DFT results

RbCuF3 (space group P4/mbm) was studied in DFT-r2SCAN, where its volume per atom equals 14.2 Å^3/atom.
Ti2I2BrCl (space group Pmn21) was studied in r2SCAN+U+rVV10, where its volume per atom equals 30.3 Å^3/atom.
Within DFT-r2SCAN, CrNi12Cu3 (space group P4/mmm) is found to have a volume per atom of 10.8 Å^3/atom.
Within r2SCAN+U+rVV10, Ni2MnCl6 (space group C2/m) is found to have a volume per atom of 20.9 Å^3/atom.
Within r2SCAN+U+rVV10, KZnMnCl5 (space group C2/c) is found to have a volume per atom of 25.4 Å^3/atom.
BaOsO5 (space group Imm2) was studied in DFT-r2SCAN, where its volume per atom equals 18.4 Å^3/atom.
Within DFT-r2SCAN, Y4PdIn (space group F-43m) is found to have a volume per atom of 27.3 Å^3/atom.
Mn2FeAl (space group Pmmm) was studied in DFT-r2SCAN, where its volume per atom equals 13.3 Å^3/atom.
Within DFT-r2SCAN, Ba2PbYCu3O7 (space group Cm) is found to have a volume per atom of 14.9 Å^3/atom.
CaPuPd2P2 (space group P-3m1) was studied in DFT-r2SCAN, where its volume per atom equals 19.5 Å^3/atom.
SrHg2In2 (space group I4/mmm) was studied in DFT-r2SCAN, where its volume per atom equals 27.3 Å^3/atom.
Within DFT-r2SCAN, SrRuVO6 (space group P3) is found to have a volume per atom of 13.3 Å^3/atom.
Within DFT-r2SCAN, LaNiRuGe2 (space group I-4m2) is found to have a volume per atom of 18.1 Å^3/atom.
Measurements on SrAgSb (P63/mmc) find a volume of 27.93 Å³/atom (diffraction). SrAgSb (space group P63/mmc) was studied in r2SCAN+rVV10, where its volume per atom equals 28.0 Å^3/atom.
Measurements on C5H6Cl2HgI2N2 (P-1) find a volume of 16.75 Å³/atom (150 K, diffraction). Within r2SCAN+rVV10, C5H6Cl2HgI2N2 (space group P-1) is found to have a volume per atom of 16.4 Å^3/atom.
Within DFT-r2SCAN, YPO (space group Pnma) is found to have a volume per atom of 14.5 Å^3/atom.